Q: What does r²SCAN give for EuFeGe3 (#107)?
A: The mean atomic volume is 18.8 Å³ per atom.

As measured, unstrained WAlO4 (C2/m) has a volume of 9.78 Å³/atom (diffraction).
Task: estimate the r²SCAN result for WAlO4 (Cmmm) (-3% uniaxial strain along [001]).
Answer: mean atomic volume 9.8 Å³ per atom

Q: What does r2SCAN+SOC give for LiPdH (P4/mmm)?
A: The mean atomic volume is 10.1 Å³ per atom.

Q: What does DFT-LDA give for MgSn2S3 (#139)?
A: The mean atomic volume is 21.6 Å³ per atom.

In experiments on SiO2 (P41212), the volume is 14.27 Å³/atom (296 K, diffraction).
Q: What does PET-OMat-S (machine-learned potential) give for cristobalite silicon dioxide (#92)?
A: The mean atomic volume is 15.3 Å³ per atom.

Task: estimate the HSE result for VPt4 (I4/m).
Answer: mean atomic volume 14.6 Å³ per atom

Q: What does TPSS give for Al3N2P (#156)?
A: The mean atomic volume is 13.3 Å³ per atom.

Task: estimate the HSE result for HgMnSSe (Cm) (remark: not the ground state).
Answer: mean atomic volume 25.9 Å³ per atom

In experiments on unstrained Ti6O (P-31m), the volume is 15.43 Å³/atom (diffraction).
Q: What does GFN1-xTB (tight binding) give for Ti6O (#162) (+1% biaxial strain in the (11-20) plane)?
A: The mean atomic volume is 16.0 Å³ per atom.

Task: estimate the r²SCAN result for Ru2Cu (#155).
Answer: mean atomic volume 13.0 Å³ per atom

Q: What does DFT-LDA give for LuIr2Al3 (#191)?
A: The mean atomic volume is 16.1 Å³ per atom.

Task: estimate the rSCAN result for zirconium dialuminide (#191).
Answer: mean atomic volume 17.9 Å³ per atom

Q: What does GGA-PBEsol give for CsLuO2 (P63/mmc)?
A: The mean atomic volume is 17.3 Å³ per atom.

Q: What does r²SCAN give for Ga2AlN3 (#36)?
A: The mean atomic volume is 11.0 Å³ per atom.

Task: estimate the GGA-PBEsol result for VCuAl (#129).
Answer: mean atomic volume 13.1 Å³ per atom

Measurements on unstrained TaRh3 (Pm-3m) find a volume of 14.38 Å³/atom (diffraction).
Q: What does PET-OMAD-S (machine-learned potential) give for L12 TaRh3 (-1.2% uniaxial strain along [110])?
A: The mean atomic volume is 14.1 Å³ per atom.

Q: What does optB88-vdW give for NaInH4 (#63)?
A: The mean atomic volume is 14.8 Å³ per atom.

Task: estimate the PET-MAD-S 1.6 (machine-learned potential) result for CaYC4 (#65).
Answer: mean atomic volume 14.8 Å³ per atom

Q: What does GGA-PBEsol give for ordered Mg0.25Cd0.75Se0.5S0.5 (#35)?
A: The mean atomic volume is 25.9 Å³ per atom.

Task: estimate the rev-vdW-DF2 result for ZnGeTe2 (P3m1).
Answer: mean atomic volume 28.5 Å³ per atom

Task: estimate the AM05 result for In4NAs3 (#156).
Answer: mean atomic volume 24.9 Å³ per atom

Q: What does DFT-LDA give for RbLi2SbBr6 (R-3) (+1.6% biaxial strain in the (0001) plane)?
A: The mean atomic volume is 32.0 Å³ per atom.

In the lab, TaAl3 (I4/mmm) shows a volume of 15.75 Å³/atom (293 K, diffraction).
Q: What does WC give for L12 tantalum trialuminide?
A: The mean atomic volume is 15.7 Å³ per atom.

Measurements on SrSi (Cmcm) find a volume of 27.64 Å³/atom (diffraction).
Task: estimate the DFT-LDA result for strontium monosilicide (#166).
Answer: mean atomic volume 28.6 Å³ per atom

Task: estimate the HSE result for NbV2Zn3 (#12).
Answer: mean atomic volume 14.3 Å³ per atom

Q: What does MACE-MPA-0 (machine-learned potential) give for ordered HgS0.6Se0.2Te0.2 (#160)?
A: The mean atomic volume is 29.8 Å³ per atom.

Q: What does PET-OMAD-S (machine-learned potential) give for Sc4AsSb2Bi (P2/m) (-2.4% biaxial strain in the (001) plane)?
A: The mean atomic volume is 23.2 Å³ per atom.

Experiment gives Ti2Ni (Fd-3m) a volume of 15.11 Å³/atom (diffraction).
Q: What does rMS-RPBEl give for Ti2Ni (I4/mmm)?
A: The mean atomic volume is 14.6 Å³ per atom.

Task: estimate the GGA-PBEsol result for K2Li2SrP2 (#166).
Answer: mean atomic volume 29.6 Å³ per atom

Q: What does DFT-LDA give for Mg2ZnO3 (Immm)?
A: The mean atomic volume is 9.1 Å³ per atom.

Q: What does PET-OMat-S (machine-learned potential) give for ordered In0.25Ga0.5Al0.25As0.5P0.5 (#3)?
A: The mean atomic volume is 23.6 Å³ per atom.

Q: What does MACE-MPA-0 (machine-learned potential) give for ordered In0.5Al0.5Se (#15)?
A: The mean atomic volume is 28.4 Å³ per atom.